Computed values

Task: estimate the HSE06+D3 result for PtTiSe4 (P2/m).
Answer: calculated E_gap 0.25 eV

Task: estimate the HSE06 with spin-orbit coupling result for TlLuMg3S5 (P2/m).
Answer: calculated E_gap 1.92 eV

Q: What does HSE06 give for Ruddlesden-Popper Ba2SnO4 (I4/mmm)?
A: The calculated E_gap is 4.46 eV.

Q: What does r²SCAN+rVV10 give for TlInCl2 (P2_1/m)?
A: The calculated E_gap is 1.85 eV.

Task: estimate the r²SCAN result for LiFe2CuAs2 (P4/nmm).
Answer: calculated E_gap 0.00 eV

Q: What does r²SCAN give for L10 CrPd?
A: The calculated E_gap is 0.00 eV.

Task: estimate the HSE06 result for potassium scandium tungstate (P2/c).
Answer: calculated E_gap 4.71 eV

Q: What does HSE06 give for CuAlI4 (I-4)?
A: The calculated E_gap is 3.84 eV.

Q: What does r²SCAN+rVV10 give for KAs2BrCl6 (Ima2)?
A: The calculated E_gap is 3.37 eV.

Q: What does PBE give for MnCr2O6 (P4_2/mnm)?
A: The calculated E_gap is 0.00 eV.

Q: What does HSE06 give for KSi3AsSe5 (P1)?
A: The calculated E_gap is 2.43 eV.

Q: What does DD-r²SCANH with spin-orbit coupling give for HgSc2O4 (C2/m)?
A: The calculated E_gap is 5.27 eV.

Q: What does r²SCAN+rVV10 give for Mn2TiO6 (P1)?
A: The calculated E_gap is 1.08 eV.

Task: estimate the r²SCAN+rVV10 result for Li4NbO2F3 (P6_3/mmc).
Answer: calculated E_gap 2.20 eV

Q: What does HSE06 give for Sr2LuTa3O11 (P6_3/m)?
A: The calculated E_gap is 5.56 eV.

Task: estimate the HSE06 result for thallium(I) hydroxide (P-3m1).
Answer: calculated E_gap 2.53 eV

Task: estimate the HSE06 result for chalcopyrite ZnGeSb2 (I-42d).
Answer: calculated E_gap 0.51 eV

Q: What does r²SCAN give for Na2Li5Cu2Cl11 (P-1)?
A: The calculated E_gap is 1.13 eV.

Task: estimate the r²SCAN result for SrZn2As2 (P-3m1).
Answer: calculated E_gap 0.72 eV

Task: estimate the r²SCAN+rVV10 result for SrLuMgInSe5 (Cmc21).
Answer: calculated E_gap 1.49 eV

Task: estimate the HSE06 result for BaAu2S2 (I4_1/amd).
Answer: calculated E_gap 2.46 eV
In the lab, it shows an optical gap of 2.49 eV (at an unstated temperature).

Task: estimate the PBE result for Sr3Pb5 (Cmcm) (no spin).
Answer: calculated E_gap 0.00 eV

Q: What does r²SCAN give for K2ICl2 (I4/m)?
A: The calculated E_gap is 0.54 eV.

Q: What does GW (G0W0@r²SCAN) give for Sr2PtH4 (I4/mmm) (start: r²SCAN)?
A: The calculated E_gap is 1.71 eV.

Task: estimate the r²SCAN result for ThGaSi (I4_1md) (no spin).
Answer: calculated E_gap 0.00 eV

Q: What does DD-r²SCANH with spin-orbit coupling give for NaPbLaF6 (P3)?
A: The calculated E_gap is 7.94 eV.

Q: What does HSE06 give for Rb2O2 (P62)?
A: The calculated E_gap is 1.99 eV.

Task: estimate the HSE06 result for MgCm2TiO6 (R-3).
Answer: calculated E_gap 4.89 eV

Q: What does r²SCAN+rVV10 give for Sr3BiO3I3 (P2_1/m)?
A: The calculated E_gap is 4.30 eV.

Q: What does HSE06 give for Cu2Pd3F10 (P2_1/c)?
A: The calculated E_gap is 3.27 eV.

Q: What does r²SCAN give for RbTlPb2Se6 (P1)?
A: The calculated E_gap is 0.72 eV.

Q: What does HSE06 give for CaPtO3 (R-3)?
A: The calculated E_gap is 3.45 eV.